| crystal | symmetry | system | functional | remark | result | experimental value |
|---|---|---|---|---|---|---|
| CaBaSn2O6 | P4/mmm, no. 123 | - | PBE | doubtful | hole effective mass m$_{h}$* harmonically averaged over directions 1.077 m₀ | - |
| Ru$_{2}$Si$_{3}$WZr$_{3}$ | Amm2 | +1.5% biaxial strain parallel to (001) | PBE | - | longest center-to-vertex distance in the Ru coordination polyhedron 3.063 Å; relative change in the (001) interplanar spacing -1.101 % | - |
| cubic double perovskite CaO$_{6}$Sr$_{2}$W | - | P = 2 GPa | HSE06@PBE | - | computed band-gap energy 4.7 eV | CaO6Sr2W (double perovskite, P21/c) at ambient pressure: band gap = 3.51 eV (powder, optical gap quoted from earlier work) |
| CdHgSe$_{2}$ | R3m | -2% biaxial strain parallel to (0001) | PBEsol | - | E$_{strain}$ 6.346 meV atom⁻¹; mean in-plane stress (negative in compression) -1.724 GPa | - |
| NbO$_{10}$Ta$_{2}$V | Pm | P = 1.5 GPa | MACE-MPA-0 (machine-learned potential) | - | cell volume per atom 14 A^3/atom | - |
| Cr2VWMn4 | R-3m | - | revPBE | - | near-Fermi-level density of states (DOS, window half-width ≈ 0.2 eV) 1.282 states/eV per atom | - |
| Ag$_{2}$CuSn | C2/m | P = 0.5 GPa | PBE | - | cell volume per atom 19 A^3/atom | - |
| Mo2S3Se | Pmm2 | +3.6% biaxial strain in the (010) plane | PBE+D3(BJ) | doubtful: the gap is so narrow that the bands may be inverted | hole effective mass m$_{h}$* harmonically averaged over directions 0.621 m₀ | - |